MnTiCl$_6$, sheet, biaxial strain ε$_∥$ = -1.2% by PBE+D2 => computed band gap 0.65 eV
Sr$_2$TiSnO$_6$ [I4/m, #87] by PBE0 => computed smallest direct gap 5.371 eV
B2 AlRu by PET-MAD-S 1.6 (machine-learned potential) => shear modulus (Hill average) 107.9 GPa, Young's modulus (Hill average) 274.4 GPa, elastic constant C11 316.9 GPa, elastic constant C12 141.8 GPa, elastic constant C44 124.1 GPa, Poisson's ratio (Hill average) 0.272; vs measured: shear modulus 106 GPa (polycrystal, experimental column of Table 8), Young's modulus 267 GPa, Poisson's ratio 0.28 (polycrystal, experimental column of Table 8)
MoAs [I4$_1$md, #109], same cell size and shape as NbAs by PET-OMAD-S (machine-learned potential) => bulk modulus 131 GPa
wurtzite ZnTe [P6$_3$mc, #186] by PBE+D3(BJ) => formation energy -0.37 eV per atom; vs measured: ZnTe (F-43m): formation enthalpy -119.3 kJ/mol (298 K)
PbHgTe$_2$ [R-3m, #166] by PBE => density of states within about 0.2 eV of the Fermi level 0.352 states/eV per atom, mean Fermi velocity 6.149 10⁵ m/s
CuBiO$_3$ [R-3c, #167] by SevenNet-0 (machine-learned potential) => elastic constant C44 39.59 GPa
SnGeSe$_2$ [Pmn2$_1$, #31], biaxially strained by -0.8% in the (010) plane by rev-vdW-DF2 => longest distance from Ge to its first shell of neighbours 2.631 Å, strain normal to the (010) plane 0.362 %